C6 Nb3 Ta2 W1 (C2/m)
functional: DFT (PBEsol)
average DOS within approximately ±0.4 eV of the Fermi level: 0.364 states/eV per atom

Bi3SbTe6 (Pm)
functional: PBE+D3(BJ)
average distance d_avg from Bi to the 6 nearest atoms: 3.148 Å
average distance d_avg from Sb to the 6 nearest atoms: 3.090 Å

C2 Si1 Ti1 (P6_3mc), (11-20)-oriented surface, slab thickness = 4.8 Å
functional: PW91
valence band maximum below the vacuum level: 4.18 eV

Ag3Cu3Sn2 (Pm), In substituting for Sn (site 2 of 2), 25% In
functional: DFT (PBEsol)
cell length a: 4.885 Å
b-axis length: 4.456 Å
c: 5.884 Å
⟨d⟩ from the doped site to its 12 NNs: 2.872 Å
lattice volume change on a per-atom basis: -0.660 %

Al1 Ga2 N3 (R3), cadmium substituting for aluminum (Cd_Al) (site 1 of 2), on 1 of 4 sublattice sites
functional: DFT (PBEsol)
calculated widest DOS gap near the Fermi level EF: 1.880 eV
calculated gap between the highest occupied and lowest unoccupied levels: 0.000 eV
experimental value: Al1 Ga2 N3 (alloy, P63mc): band gap = 4.09 eV (film, photoluminescence peak)

ordered Mg0.5Zn0.5Sn0.25Ge0.75O3 (R3)
functional: DFT (PBE)
volume: 10.6 Å^3/atom

ordered Mg2Hf0.5Ti0.5O4 (C2/m), neutral titanium-on-magnesium antisite (Ti_Mg) (4-fold site), 28-atom cell, μi = μi(pure element)
functional: SevenNet-l3i5 (machine-learned potential)
energy of formation: 1.08 eV

ordered Si0.75Ge0.25 (Cc)
functional: DFT (PBEsol)
cell length a: 9.446 Å
b-axis length: 6.690 Å
c: 6.687 Å
mass per unit volume: 3.482 g/cm3
mean distance to the closest neighbouring atom: 2.363 Å
β (conventional cell): 134.9 degrees

wurtzite InN (P6_3mc), carbon substituting for nitrogen (C_N), 25% C-doped
functional: HSE06 hybrid DFT
calculated gap between the highest occupied and lowest unoccupied levels: 0.000 eV

ordered Mg0.8Zn0.2O (Immm), (001)-oriented surface, slab thickness = 22.1 Å
functional: DFT-LDA
surface energy σ: 2.54 J/m2

GeTe, sheet
functional: DFT (PBEsol)
electron affinity χ: 3.47 eV

Hf1 S1 Se1 (P3m1), 2D form, 2-layer
functional: PBE+D3(BJ)
cleavage energy: 0.43 J/m2

C1 Sc2 Se1 (R3m), (11-20)-oriented surface, slab thickness = 11.4 Å
functional: r2SCAN meta-GGA
valence band maximum below the vacuum level: 3.54 eV

antifluorite Ir2P, (111)-oriented surface, slab thickness = 6.5 Å
functional: DFT (PBE)
average DOS within approximately ±0.2 eV of the Fermi level: 0.525 states/eV per atom

SiGe (R-3m), (0001) surface, 19.4 Å film, hydrogen-capped
functional: DFT (PBE)
surface energy γ relative to the bulk crystal and gas-phase H2: 0.282 J/m2

rutile GeO2, (001)-oriented surface, slab thickness = 4.3 Å
functional: DFT (PBEsol)
electron affinity χ: 6.24 eV

ordered Hf0.8Ti0.2S2 (C2/m), 2D form, 2-layer
functional: PBE+D3(BJ)
mean distance to the closest neighbouring atom: 2.498 Å
thickness t measured between outermost atomic centres: 8.713 Å
mean layer spacing: 5.742 Å

P, 2D form
functional: r2SCAN meta-GGA
electron affinity χ: 4.24 eV

C3 Li2 Na1 (Imm2)
functional: DFT (PBEsol)
compression modulus: 31 GPa

Ga1 Ge2 Sb1 Te5 (P3m1), phosphorus substituting for tellurium (P_Te) (next to 3 Ge and 3 Sb), 20% P-doped
functional: DFT-LDA
average DOS within approximately ±0.4 eV of the Fermi level: 0.377 states/eV per atom

ordered Ta0.5Nb0.5C (P-6m2), neutral vacant carbon site (Va_C) (next to 6 Nb), 32-atom cell, μi = μi(pure element)
functional: MACE-MPA-0 (machine-learned potential)
energy of formation: 0.47 eV

Bi1 O8 Si2 Ta1 (I-4m2), (100)-oriented surface, slab thickness = 3.4 Å
functional: DFT (PBE)
valence band maximum below the vacuum level: 6.56 eV

Al1 Cd1 In1 S4 (R3m), 2D form, 1 layer thick
functional: PBE+D3(BJ)
cleavage energy: 0.29 J/m2

CuPt-ordered GaP0.5As0.5
functional: MACE-MPA-0 (machine-learned potential)
volume: 22.2 Å^3/atom

K2Na2OICl (I4mm)
functional: DFT (PBEsol)
remark: doubtful: it relaxed to a cell whose proportions differ from the given one's by over 8%
volume: 28.2 Å^3/atom

Al2 Au2 Eu1 K1 (Cm)
functional: DFT (PBE)
cell length a: 10.87 Å
b-axis length: 4.871 Å
c: 7.621 Å
β (conventional cell): 133.7 degrees

ScGaO3 (R3c)
functional: DFT (PBE)
energy of mixing ΔE_mix (reference states: Sc2O3 and Ga2O3, both in space group R-3c): 27.12 meV/atom

H1 K3 Te1 (Pm-3m)
functional: PET-OMat-S (machine-learned potential)
volume: 31.3 Å^3/atom

ordered Ta0.5Nb0.5Al3 (C2/m), mercury substituting for aluminum (Hg_Al) (next to 8 Al, 1 Nb and 3 Ta), on 1 of 18 sublattice sites
functional: DFT (PBEsol)
energy of substitution: 0.99 eV

La1 O8 Sc1 Ta2 (C2)
functional: DFT (PBEsol)
average electron effective mass: 1.34 m_e

Pt3 Sc1, film, in (111) orientation,, roughly 9 Å in thickness, outermost Sc sites occupied by La
functional: DFT (PBE)
work function Φ: 3.06 eV

Se8 Ti1 W1 Zr2 (C2/m)
functional: DFT-LDA
remark: doubtful: it includes the strain energy of another functional's geometry
E_form: -1.03 eV per atom